Crystal & Space group & Case & Method & Remark & Result & experimental value \\
\hline
monoclinic ScFeLi2Si4O12 & C2 & - & r²SCAN+U & - & net spin moment 0.00 μB per atom & - \\
orthorhombic Sc3SbTe2 & Immm & Si interstitial (Si_i) & r²SCAN+rVV10 & - & binding energy (BE) of one additional Si atom -2.83 eV; relaxation volume Ω_rel of an interstitial silicon atom 36.4 Å³; change in total magnetic moment of the cell on adding one Si atom 0.00 μ_B & - \\
hexagonal CoFe4Sm(20-21) slab & P-6m2 & - & r2SCAN meta-GGA & - & surface energy γ 2.03 J m⁻² & - \\
tetragonal HgCa2N2 & I4/mmm & - & HSE06 hybrid DFT & - & computed E_g^dir 1.71 eV & - \\
monoclinic Ta3YN6 & P21/m & H interstitial (H_i) & r2SCAN meta-GGA & in a cell of 40 atoms & relaxation volume Ω_rel of an interstitial hydrogen atom 2.9 Å³ & - \\
GaZr2C MAX phase & - & - & revTPSS & - & E_form -0.84 eV/atom & - \\
quadruple perovskite Mn4Cu3SmO12 & Im-3 & - & r2SCAN meta-GGA & - & mass per unit volume 6.55 g cm⁻³; energy relative to competing phases -4 meV per atom; D(E_F) 0.20 per eV per atom & - \\
orthorhombic AlPt2Ba(0 0 1) slab & Pmmn & - & learned potential, on a structure that it relaxed and DFT didn't & - & E_ads of CO (MLIP energy and geometry, no DFT relaxation) -0.92 eV & - \\
AgZn3GaS5 & P1 & - & a hybrid's calculation of manganese's light (HSE06 ΔSCF on r²SCAN+U's structure, scaled to measurement) & - & emission energy E_em of Mn²⁺ 2.049 eV & - \\
Ag16PdIn15Te24Se8 & P1 & - & r²SCAN+rVV10 & - & volume 31.6 Å³/atom & - \\
rhombohedral ScSbSe3 & R3m & - & rev-vdW-DF2 & - & net spin moment 0.00 μB per atom & - \\
orthorhombic Te2SO7 & Pmn21 & - & r²SCAN+D3 & - & exfoliation energy (E_exf) 45.0 meV Å⁻² & - \\
hexagonal RhMg3 & P63cm & - & r2SCAN meta-GGA & - & volume 18.4 Å³/atom & volume = 18.62 Å³/atom (diffraction) \\
monoclinic MnTi15Si16 & Cm & - & DFT-LDA & - & E_form -0.79 eV/atom & - \\
orthorhombic Zn3Te2Se & Imm2 & - & r2SCAN meta-GGA & - & mass per unit volume 5.53 g cm⁻³; energy relative to competing phases 15 meV per atom; cohesive energy per atom 2.56 eV/atom & - \\
orthorhombic PtFe5(0 0 1) slab & Cmmm & - & r2SCAN meta-GGA & - & surface energy γ 2.38 J m⁻² & - \\
rhombohedral AlCdAsSe & R3m & - & r²SCAN+rVV10 & - & mass per unit volume 4.85 g cm⁻³; energy relative to competing phases 11 meV per atom; cohesive energy per atom 3.37 eV/atom & - \\
cubic Mn2Ho2O7 & Fd-3m & - & r2SCAN meta-GGA & 4f moments left out & net spin moment 0.55 μB per atom & saturation moment per atom = 1.127 μB (powder, SQUID saturation magnetisation at 5 K) \\
orthorhombic SnNb(1 0 1) slab & Pnma & - & r2SCAN meta-GGA & - & E_ad (intact H2O, r2SCAN) -0.85 eV & - \\
tetragonal NaMg4As3O12 & I-42d & - & r²SCAN+rVV10 & - & volume 11.0 Å³/atom & volume = 11.18 Å³/atom (293 K, diffraction) \\
orthorhombic ZrAg2F7 & Cmcm & - & r²SCAN+rVV10 & - & E_form -2.57 eV/atom & - \\
tetragonal Rh2TaMg(1 0 2) slab & P4/mmm & - & r2SCAN meta-GGA & - & surface energy γ 1.67 J m⁻² & - \\
Mg7Si8O22(O2) & C2/m & - & HSE06 hybrid DFT & - & computed energy band gap 5.68 eV & - \\
orthorhombic GaNiY2Si5 & Amm2 & - & r2SCAN meta-GGA & - & E_form -0.50 eV/atom & - \\